formula; space group; system; method; remark; result; experiment
vacuum-separated HfO₂ (1̄11) slab containing 6 cation layers and constructed from the monoclinic structure (space group P21/c); -; bare, doped with 1 Nb for Hf and 1 N for O per 44 Å² cell, dopants in the outermost cation layer; LDA on r2SCAN+rVV10 geometries; the same calculation in r2SCAN+rVV10 missed its lab check; segregation energy from the film's middle (negative if favorable) -0.491 eV per Nb; -
bcc Mo(110) / 29 O atoms per nm² / hcp Ru(0001) junction; -; stacking from bottom to top, 14:15 coincidence cell, strain ≤ 1.4%, close-packed rows rotated by 11° from one crystal to the next; r2SCAN + Landauer transport; "this method missed its lab check on sharp joins of pure metals; an idealized interface; a lower structure may exist"; "Sharvin-corrected specific resistance 16.7 fΩ m²; mean electron reflectance for upward incidence from the lower Mo 95.1 %; average reflection probability R for electrons incident from the upper Ru side 96.6 %; G/A (Landauer) 0.05727 ×10¹⁵ S/m²"; -
P-doped 2H-WS₂ (P63/mmc, 6.25% of S sites substituted, 2.3×10²¹ cm⁻³); -; bulk layered structure, superlattice of neutral dopant atoms, dopant-free r2SCAN+rVV10 cell parameters; r2SCAN on r2SCAN+rVV10 geometries; the same calculation in HSE06 missed its lab check; SOC correction to m*_opt for the undoped host with rigid bands filled to the same hole density 0.0 %; -
V_O in a-In-Ga-Zn-O (In:Ga:Zn = 5:1:3); -; 168-atom supercell, sample 2; HSE06 (relaxed in HSE06); "a learned potential made the glass; not checked against measurements; the RPA puts such levels lower in energy"; trap depth below E_C of the (+2/0) level, with the energetically preferred site taken for each charge -0.42 eV; -
interstitial H in the SiO₂/Si(110) interface region; -; 0.1 Å into the Si from interface 2, bonded to 2 Si at charge +1, bonded to 1 Si at charge -1; r2SCAN meta-GGA; "one site in one model; a metastable level in HSE06; the same calculation in HSE06 missed its lab check"; (0/-1) charge transition level above the Si VBM 0.35 eV; -
p(2×2) asymmetric-dimer reconstruction of clean Si(100); -; N atom (bonded to H and 2 C) of intact adsorbed pyrrole, surface coverage 0.85 nm⁻²; PBEsol ΔSCF on r2SCAN+rVV10 geometries; -; N 1s core-level binding energy (CLBE, from the surface's pre-adsorption vacuum level, aligned to one measured peak) 403.70 eV; -
parallel InSe homobilayer undergoing a sliding-induced stacking transition from AbbA BccB to AbbA CaaC; -; +2% equibiaxial strain, bottom-up stacking notation, uppercase anions; rev-vdW-DF2; "not checked against measurements; sensitive to the choice of valence shells"; "interlayer binding energy per unit area 15.91 meV/Å^2; sliding barrier ΔE 22.72 meV per unit cell; interlayer sliding barrier per unit area 1.549 meV/Å^2; maximum interfacial shear stress between the sliding layers 330 MPa"; -
TiSi₂; Fddd, no. 70; Li substituting for Ti, element-rich limits at μ_i = μ_i(pure element) or where a vacancy formation energy reaches zero, other compounds neglected; optB86b-vdW on r2SCAN geometries; not checked against measurements; "solution energy of Li under Ti-rich conditions, relative to bulk Li 2.63 eV; solution energy of Li under Si-rich conditions, relative to bulk Li 0.98 eV"; -
the gas-phase dissociative ionization e⁻ + AsH2Ph → AsH2⁺ + Ph + 2 e⁻; -; -; ωB97M-V//ωB97X-D3(BJ); not checked against measurements; thermodynamic threshold energy at 0 K 12.41 eV; -
WSi₂; I4/mmm, no. 139; C11b-type structure, tensile axis [110], uniaxial stress state; DFT (PBEsol); past the first instability in r2SCAN; "tensile Cauchy stress σ at a strain of 27.5% 43.0 GPa; tensile Cauchy stress σ at a strain of 30% 41.8 GPa"; -
CsCl-type LaAg; Pm3̄m, no. 221; structure optimized with r2SCAN; DFT (PBEsol); the lattice has imaginary phonons at 295 K in one or more functionals; "areal ballistic conductance for transport normal to the (001) plane 0.643 ×10¹⁵ S/m²; areal ballistic conductance for transport normal to the (110) plane 0.687 ×10¹⁵ S/m²; areal ballistic conductance for transport normal to the (111) plane 0.712 ×10¹⁵ S/m²"; -
an isolated pair of neutral N and Ti atoms; -; lowest electronic state found, head-on collision, by centre-of-mass energy; scalar-relativistic Hartree-Fock; not checked against measurements; apsis of the collision at 3000 eV 0.212 Å; -
pseudomorphic Si₀.₅Ge₀.₅(001)-2×1 on the Si lattice (−2.0% strain), with co-adsorbed H on sites surrounding the reaction site; -; reaction SiHCl3(g) → SiHCl2* + Cl* (dissociative adsorption) at the two atoms of one dimer (bare Ge and bare Ge), 2.36 nm² supercell; r2SCAN+rVV10; "this method missed its lab check on barriers; one random arrangement of the alloy"; "activation energy with respect to the adsorbed reactant 0.45 eV; transition-state energy relative to the separated reactants 0.01 eV; activation energy for the back reaction 1.64 eV; E_a,overall (largest energy increase from any state to a later one) 0.45 eV"; -
Na + Tc system (two neutral atoms in free space); -; state: lowest found, energy reference: free atoms; scalar-relativistic Hartree-Fock; not checked against measurements; "E_int at R = 0.2 Å 8878.1 eV; E_int at R = 0.25 Å 5481.2 eV; E_int at R = 0.3 Å 3569.9 eV; E_int at R = 0.35 Å 2448.9 eV; E_int at R = 0.4 Å 1755.4 eV; E_int at R = 0.45 Å 1291.3 eV"; -
alpha-cristobalite SiO₂ (101) surface, single silanol coverage 4.9 /nm²; -; reaction O-H* + HfCp2Me2 → O-Hf(C5H5)2Me* + CH4 (first ligand exchange), 1.63 nm² supercell; rev-vdW-DF2//r2SCAN+rVV10; r2SCAN+rVV10 missed its lab check on barriers; "activation energy with respect to the adsorbed reactant 0.35 eV; transition-state energy relative to the separated reactants -0.28 eV; E_a,rev (from adsorbed products) 2.31 eV; E_a,overall incl. desorption (largest energy increase from any state to a later one) 0.35 eV"; -
e + Cu(NH₂) → Cu+ + NH₂- + e (ion-pair production, gas phase); -; -; B2GP-PLYP-D3(BJ)//ωB97X-D3(BJ); not checked against measurements; thermodynamic threshold energy at 0 K 9.72 eV; -
ScHI₂* + H* → ScI₂* + H₂* on Al₃Sc(111) (Al/Sc termination); -; -; r2SCAN+rVV10//rev-vdW-DF2; this method puts whole depositions too far uphill; reaction energy relative to isolated adsorbed species, without coadsorbate interactions 0.61 eV; -
fluorine-on-oxygen substitutional defect in Ga₂O₃ (amorphous); -; site: O, original bonds: O–Ga 1.85 Å, O–Ga 1.85 Å, O–Ga 1.96 Å; DD-PBE0; "a learned potential made the glass; not checked against measurements; one site in one model; the ion has left its site, so it's more like an interstitial near a neutral vacancy"; (+/-) CTL below the CBM 0.59 eV; -
an isolated pair of neutral O and Cl atoms; -; lowest electronic state found, head-on collision, by centre-of-mass energy; scalar-relativistic ωB97M-V; not checked against measurements; "apsis of the collision at 1000 eV 0.3365 Å; apsis of the collision at 3000 eV 0.2049 Å"; -
C₂H₄ on C/Rh(111) at an C precoverage of 4.0 atoms/nm²; -; supercell area of 1.01 nm²; r2SCAN+rVV10//rev-vdW-DF2; "the same calculation in rev-vdW-DF2 missed its lab check on clean surfaces; the slab's lower magnetic state isn't used"; "adsorption energy (negative values indicate binding) -1.31 eV; change in E_ads with respect to the pristine surface (positive = less strongly bound) 0.19 eV"; -
AuAl2; Fm-3m; fluorite-type structure, in tension along [100], other stresses relaxed; r2SCAN meta-GGA; -; "ε_trans along [010] at ε_axial = +1% -0.4 %; ε_trans along [010] at ε_axial = +2.5% -1.0 %; ε_trans along [010] at ε_axial = +5% -1.9 %; ε_trans along [010] at ε_axial = +7.5% -2.8 %; ε_trans along [010] at ε_axial = +10% -3.7 %; ε_trans along [010] at ε_axial = +12.5% -4.4 %"; -
SiH₃-SnH₃ + H₂O₂ reaction in water (Si–Sn bond oxidation, cluster model of SiGeSn); -; stepwise oxidation mechanism, 3 additional explicit waters, etchant concentration 1 mol/L; ωB97M-V/SMD//B3LYP-D4; this method missed its lab check; "free energy of activation ΔG_act (25 °C, max. rise from reactants or any prior minimum) 120.3 kJ/mol; decadic logarithm of the Eyring–Polanyi rate per bond in s⁻¹ at 25 °C with etchant at 1 mol dm⁻³ -8.3; decimal logarithm of the second-order Eyring rate coefficient per bond in dm³ mol⁻¹ s⁻¹ at 25 °C and infinite dilution -8.3"; -
gas-phase dissociation Sn(NHMe)4 → Sn(NHMe)3 + NHMe; -; -; ωB97M-V//ωB97X-D3(BJ); not checked against measurements; bond cleavage energy at 0 K 2.74 eV; -
wurtzite Al0.67Sc0.33N with La on 16.7% of the cation sites; -; (0001) film at -3% biaxial strain, one quasi-random Al24Sc16La8N48 cell, uniform polarization reversal through the layered hexagonal structure; HSE06 on r2SCAN+rVV10 geometries; -; theoretical band gap (at the transition state) 2.93 eV; -
single Sc atom on freestanding pristine monolayer ZrS₂ in the 1T phase; -; -; RPBE on r2SCAN+rVV10 geometries; "not checked against measurements; assumes that the spin changes freely"; penetration barrier through the sheet from the landing site 2.53 eV; -
the gas-phase dissociative electron attachment e⁻ + Ir(MeCp)(C2H4) → Ir(C2H4)⁻ + MeCp; -; -; r2SCAN-D4//ωB97X-D3(BJ); "not checked against measurements; a ground state's spin is unsure"; thermodynamic threshold energy at 0 K 3.09 eV; -
GaN; P6₃mc, no. 186; wurtzite, equibiaxial tensile strain in the (112̄0) plane, out-of-plane stress relaxed; HSE06 on r2SCAN geometries; "not checked against measurements; in r2SCAN an instability sets in before the peak"; estimated ideal biaxial strength σ_max at ε_peak(r2SCAN) 35.6 GPa; -
XeF₂ on the bare ruthenium (0001) surface; -; coverage 0.99 per nm², reacted: split into Xe (on Ru) and 2 × F (on Ru), 2 Xe-F bonds opened; r2SCAN+rVV10; -; "adsorbate Bader charge (all original atoms) -1.27 e; adsorbate-induced work-function shift, Δφ -0.34 eV"; -
(0001)-oriented NbSi₂–Cl–NbSi₂ sandwich with C40-structure leads and 6.7 interlayer atoms per nm²; -; from bottom to top, no twist between close-packed directions; DFT (PBEsol); "the same calculation in r2SCAN missed its lab check; an idealized interface; the parted faces rebuild"; work of separation for the easiest cleavage plane 0.64 J m-2; -
α-Al₂O₃; -; P substituting for Al, charge -2, atom: O with 3 Al at 1.83 to 1.92 Å and 1 P at 1.94 Å, 1.9 Å from the defect; r2SCAN ΔSCF; such values missed their lab check; "O 1s core-electron binding energy shift (ΔCEBE) relative to the pristine lattice -1.24 eV; initial-state term of ΔE_B(O 1s) (defective minus perfect crystal) -0.64 eV; final-state term of the O 1s CLS (referenced to the defect-free bulk) -0.60 eV"; -
MoP; P6̄m2, no. 187; -; r2SCAN meta-GGA; -; K_0 233 GPa; bulk modulus 213 GPa (WC-type hexagonal, powder, 300 K, high-pressure synchrotron XRD)
Nb_W in free-standing monolayer 2H-WS₂ under 2% biaxial compressive strain; -; -; r2SCAN+rVV10 + SOC; "depends on the cell's size; a carrier spreads over the cell; such values missed their lab check"; "(0/-) CTL above the VBM 0.46 eV; (0/-) CTL below the CBM 1.30 eV; ε(0/-1) vs. vacuum -5.19 eV"; -